Calculated properties

PET-OMat-S (machine-learned potential) predicts that tetragonal RuWO<sub>4</sub> (P-42<sub>1</sub>m) has an elastic modulus C<sub>44</sub> of 91.04 GPa.
DFT-PBE gives monoclinic NbZrHfN<sub>3</sub> (P2<sub>1</sub>/m) a unit cell dimension a of 5.587 Å, a b of 3.183 Å, a c-axis lattice parameter of 7.801 Å, a crystallographic density D<sub>x</sub> of 9.688 g/cc, a mean NN distance of 2.221 Å and a ∠(a, c) of the conventional cell of 90.26 deg.
GFN1-xTB (tight binding) predicts that an As atom occupying a Se lattice site (site 7 of 7) in monoclinic ordered TiS<sub>0.25</sub>Se<sub>1.75</sub> (Pm) (site fraction 1/28) has a DOS near E<sub>F</sub> (about ±0.4 eV) of 0.843 states/eV per atom.
DFT (LDA) predicts that the tetragonal Au<sub>4</sub>Mn(110) surface (I4/m) (9.1 Å thin film) has a DOS near E<sub>F</sub> (about ±0.2 eV) of 0.403 states/eV per atom, a spin polarization P close to the Fermi level of -24.18 % and a largest local magnetic moment (spin contribution) of 3.937 Bohr magnetons.
DFT (LDA) predicts that trigonal ZrPI (P3m1) has an average volume per atom of 25.5 A^3/atom.
DFT-PBEsol gives a neutral vacancy on the O sublattice (site 3 of 4) in orthorhombic SnGe<sub>2</sub>SiO<sub>8</sub> (Imm2) (pure-element reservoirs, 36-atom supercell) a defect formation energy of 4.06 eV.
DFT (LDA) predicts that the α-cristobalite SiO<sub>2</sub>(001) surface (P4<sub>1</sub>2<sub>1</sub>2) (12.4 Å thin film) has an electron affinity χ of 4.79 eV. As measured, SiO2 (phase not stated) has an electron affinity of 0.9 eV.
vdW-DF2 gives an Au atom occupying a Fe lattice site (next to 4 Co, 4 Fe and 4 Ni) in tetragonal Ni<sub>2</sub>PtCo<sub>2</sub>Fe<sub>5</sub> (P4mm) (20% Au substitution) a DOS near E<sub>F</sub> (about ±0.4 eV) of 0.868 states/eV per atom, a spin polarization P close to the Fermi level of -58.36 %, a net magnetic moment of the simulation cell (spin only) of 15.77 Bohr magnetons and a largest local magnetic moment (spin contribution) of 2.821 Bohr magnetons.
rev-vdW-DF2 gives monoclinic PtSSe (P2<sub>1</sub>/m) a theoretical band gap of 0.00 eV.
DFT-PBE gives the cubic Li<sub>3</sub>As(110) surface (Fm-3m) (10.8 Å thin film) a VBM depth below vacuum of 3.99 eV.
DFT-PBE predicts that the orthorhombic PdSi(010) surface (3.4 Å thin film) has a DOS near E<sub>F</sub> (about ±0.2 eV) of 0.457 states/eV per atom.
DFT-PBE predicts that the (010) surface of La2NiSnO6 (P21/c) (11.6 Å film) has a specific surface energy of 0.98 J m-2.
HSE06@PBE gives the monoclinic Al<sub>4</sub>N<sub>3</sub>F<sub>3</sub>(100) surface (C2) (8.2 Å thin film) an electron affinity χ of 2.21 eV.
HSE06@PBE gives a 2D form of trigonal SnO<sub>2</sub> (P-3m1) (2L) a VBM depth below vacuum of 9.61 eV. As measured, SnO2 (P42/mnm) has an ionisation energy of 8.6 eV.
DFT-PBE predicts that an O atom occupying a C lattice site in B1 HfC (site fraction 1/16) has a unit cell dimension a of 4.648 Å, an average bond length at the dopant site (6 nearest neighbors) of 2.377 Å and a ΔV<sub>atom</sub>/V<sub>atom</sub> of -0.251 %.
MACE-MPA-0 (machine-learned potential) gives delafossite CuScO2 (R-3m) an average volume per atom of 13.1 A^3/atom. In experiments on it, the volume is 12.75 Å³/atom (diffraction).
MACE-MPA-0 (machine-learned potential) gives a neutral Ge-on-Sn antisite in SnGeO2 (P4/nmm) (under -0.75% of biaxial strain in the (001) plane, 32-atom cell, from the pure elements) (remark: doubtful: it includes the strain energy of another functional's geometry) a defect formation energy of 0.41 eV.
DFT-PBEsol predicts that cubic Ag<sub>3</sub>Tl (Fm-3m) (remark: doubtful: the cell and its end members may not have kept one structure) has a mixing enthalpy (reference states: Tl and Ag, both in space group Im-3m) of 64.40 meV per atom.
DFT-PBE gives the tetragonal NiPtGe(100) surface (I-4m2) (3.9 Å thin film) a specific surface energy of 1.29 J m-2.
LAK predicts that monoclinic NiIrRu<sub>2</sub>Si<sub>8</sub> (P2/m) has a DOS near E<sub>F</sub> (about ±0.4 eV) of 0.384 states/eV per atom.
DFT-PBEsol predicts that orthorhombic ordered Ta<sub>0.25</sub>Nb<sub>0.75</sub>N (Imm2) has a unit cell dimension a of 2.955 Å, a b of 11.04 Å, a c-axis lattice parameter of 5.120 Å, a crystallographic density D<sub>x</sub> of 10.26 g/cc, a mean NN distance of 2.186 Å and a minimum distance between any two atoms of 2.178 Å.
PBE+D3(BJ) gives an As atom occupying a Te lattice site in trigonal MoWS<sub>3</sub>Te (P3m1) (site fraction 1/4) a unit cell dimension a of 3.221 Å, a c-axis lattice parameter of 12.33 Å, an average bond length at the dopant site (3 nearest neighbors) of 2.579 Å and a ΔV<sub>atom</sub>/V<sub>atom</sub> of -1.687 %.
PBE+D3(BJ) predicts that rhombohedral GaInSSe (R3m) has a lowest zone-centre optic mode frequency (negative when imaginary) of 50.24 1/cm.
DFT-HSE06 predicts that a Si atom occupying a Ge lattice site in orthorhombic Bi<sub>2</sub>GeO<sub>5</sub> (Cmc2<sub>1</sub>) (site fraction 1/4) has a theoretical maximum bandgap in the neighbourhood of the Fermi energy of 3.860 eV and a theoretical electronic gap between occupied and empty levels of 3.860 eV. As measured, Bi2GeO5 (orthorhombic, Cmc21) has an optical gap of 3.35 eV (powder, nanostructure, from absorption edge near 370 nm, nanosheet microflowers, UV-vis diffuse reflectance).
DFT (LDA) predicts that a neutral native In interstitial in trigonal Ga<sub>2</sub>InScSe<sub>6</sub> (P-3m1) (40-atom host supercell) has a DOS near E<sub>F</sub> (about ±0.4 eV) of 0.197 states/eV per atom.
DFT (LDA) predicts that a neutral vacancy on the Rh sublattice in tetragonal NiRhAs (P4/nmm) (pure-element reservoirs, 24-atom supercell) (remark: doubtful: it includes the strain energy of another functional's geometry) has a defect formation energy of 1.00 eV.
DFT-PBEsol predicts that tetragonal Ta<sub>2</sub>BaLi<sub>2</sub>O<sub>7</sub> (I4/mmm) has a theoretical maximum bandgap in the neighbourhood of the Fermi energy of 2.150 eV and a theoretical electronic gap between occupied and empty levels of 2.150 eV.
PBE+D3 gives a 2D form of rhombohedral ordered GaTe<sub>0.5</sub>Se<sub>0.5</sub> (R3m) (3L) (remark: doubtful) a VBM depth below vacuum of 5.42 eV.
DFT-PBE gives the (110) surface of TaRuCoAl (P4mm) (6.6 Å film) a workfunction of 4.68 eV.
PBE+D3 gives the rhombohedral MgGePAs(11-20) surface (R3m) (8.0 Å thin film) a VBM depth below vacuum of 4.95 eV.
DFT (LDA) gives the trigonal NiTeSe(11-20) surface (P3m1) (9.3 Å thin film) a DOS near E<sub>F</sub> (about ±0.2 eV) of 0.539 states/eV per atom.
HSE06@PBE predicts that the (100) surface of NaLiC2 (Imm2) (6.1 Å film) has a theoretical E<sub>g</sub>^dir of 4.495 eV.